Crystal, Space group, experiment, Method, Result
NaCeP2Se6, No. 14, -, rVV10, lattice constant a 12.250 Å; lattice constant b 7.724 Å; lattice constant c 11.823 Å; cell angle β 111.24 degrees
CsCl-type RhGa, -, a = 3.006 Å (B2), RPBE, lattice constant a 3.058 Å
orthorhombic SrHfO3, No. 62, "a = 4.069 Å (perovskite, pseudocubic one-formula cell, on the paper's own axes)", r²SCAN+D4, lattice constant a 5.788 Å; lattice constant b 8.150 Å; lattice constant c 5.758 Å
BaB6, No. 221, "a = 4.28 Å (CaB6 type, X-ray diffraction)", PBE0, lattice constant a 4.256 Å
YSi2, P6/mmm, "a = 3.83, c = 4.14 Å (diffraction)", GGA-PBE, lattice constant a 4.096 Å; lattice constant c 3.963 Å
Na2Zn3(SeO3)4, C2/c, -, r²SCAN, lattice constant a 12.173 Å; lattice constant b 6.711 Å; lattice constant c 14.563 Å; cell angle β 90.28 degrees
Heusler Rh2MnSn, Fm-3m, "a = 6.242 Å (L2_1 Heusler, 293 K)", HSEsol, lattice constant a 6.202 Å
cubic CaTiO3, Pm-3m, a = 3.897 Å (cubic perovskite), GGA-PBE, lattice constant a 3.882 Å
chiolite Na5Al3F14, -, "a = 7, c = 10.39 Å (chiolite, powder, 298 K, X-ray diffraction)", revPBE, lattice constant a 7.274 Å; lattice constant c 10.776 Å
tetragonal BaO2, I4/mmm, "a = 3.802, c = 6.779 Å (diffraction)", HSEsol, lattice constant a 3.763 Å; lattice constant c 6.739 Å
PbCl2-type ThS2, Pnma, "a = 7.263, b = 4.267, c = 8.617 Å (diffraction, on the paper's own axes)", RPBE, lattice constant a 7.323 Å; lattice constant b 4.354 Å; lattice constant c 8.708 Å
CuAlTe2, I-42d, "a = 5.976, c = 11.8 Å (chalcopyrite, 298 K)", BEEF-vdW, lattice constant a 6.149 Å; lattice constant c 12.148 Å
Na2SrGeS4, No. 161, "a = 23.543, c = 6.946 Å (296 K, diffraction)", revPBE+D3, lattice constant a 23.198 Å; lattice constant c 6.879 Å
Be3Al2Si6O18 beryl, -, "a = 9.19, c = 9.19 Å (beryl)", revPBE+D3, lattice constant a 9.276 Å; lattice constant c 9.238 Å
beta-MnB, -, "a = 5.58, b = 2.98, c = 4.15 Å (room-temperature XRD, on the paper's own axes)", r²SCAN+rVV10, lattice constant a 5.470 Å; lattice constant b 2.953 Å; lattice constant c 4.099 Å
zircon-type TmPO4, -, "a = 6.822, c = 5.98 Å (zircon, powder XRD)", r²SCAN+D4, lattice constant a 6.782 Å; lattice constant c 5.938 Å
YAuGe, No. 186, "a = 4.406, c = 7.301 Å (single crystal, 295 K, single-crystal X-ray diffraction)", revPBE, lattice constant a 4.495 Å; lattice constant c 7.423 Å
filled skutterudite LaFe4Sb12, -, a = 9.139 Å, rVV10, lattice constant a 9.296 Å
spinel CdCr2Se4, -, a = 10.755 Å (spinel), r²SCAN, lattice constant a 10.810 Å
GdCd4O(BO3)3, No. 8, -, r²SCAN, lattice constant a 7.935 Å; lattice constant b 15.714 Å; lattice constant c 3.527 Å; cell angle β 100.14 degrees
YNiC2, No. 38, "a = 3.573, b = 4.508, c = 6.035 Å (orthorhombic CeNiC2-type, Amm2 setting, powder XRD, on the paper's own axes)", PBE+D3, lattice constant a 3.556 Å; lattice constant b 4.492 Å; lattice constant c 5.967 Å
Cr2SiO4, Fddd, "a = 5.701, b = 9.585, c = 11.165 Å (diffraction, on the paper's own axes)", r²SCAN, lattice constant a 5.688 Å; lattice constant b 9.652 Å; lattice constant c 11.110 Å
PtHg2, No. 123, "a = 4.687, c = 2.913 Å (diffraction)", LAK, lattice constant a 4.926 Å; lattice constant c 3.039 Å
orthorhombic PtSi, No. 62, "a = 5.595, b = 3.603, c = 5.932 Å (diffraction, on the paper's own axes)", BEEF-vdW, lattice constant a 5.693 Å; lattice constant b 3.616 Å; lattice constant c 6.029 Å
AlH3, R-3c, "a = 4.449, c = 11.804 Å (α)", GGA-PBEsol, lattice constant a 4.341 Å; lattice constant c 11.781 Å
Ta, Im-3m, a = 3.303 Å (cubic), LAK, lattice constant a 3.356 Å
zincblende BeSe, -, a = 5.11 Å (zincblende), B3LYP, lattice constant a 5.203 Å
W18O49, P2/m, "a = 18.318, b = 3.783, c = 14.028 Å (diffraction structure refinement, on the paper's own axes)", rVV10, lattice constant a 14.223 Å; lattice constant b 3.834 Å; lattice constant c 17.950 Å; cell angle β 110.55 degrees
Ag7AsS6, P213, a = 10.475 Å (diffraction), HSEsol, lattice constant a 10.397 Å
PrLuSe3, No. 63, "a = 4.005, b = 12.996, c = 9.865 Å (193 K, diffraction, on the paper's own axes)", OFR2, lattice constant a 3.997 Å; lattice constant b 12.957 Å; lattice constant c 9.866 Å
Ga4SnSe7, No. 7, "a = 7.577, b = 6.666, c = 13.023 Å (293 K, X-ray diffraction, on the paper's own axes)", optB86b-vdW, lattice constant a 7.631 Å; lattice constant b 6.709 Å; lattice constant c 13.112 Å; cell angle β 107.02 degrees
Ba3Ta2Se9, No. 14, "a = 7.358, b = 12.374, c = 17.593 Å (monoclinic Ba3TM2Se9 type, 273 K, single-crystal XRD, on the paper's own axes)", LAK, lattice constant a 7.553 Å; lattice constant b 12.764 Å; lattice constant c 18.020 Å; cell angle β 97.43 degrees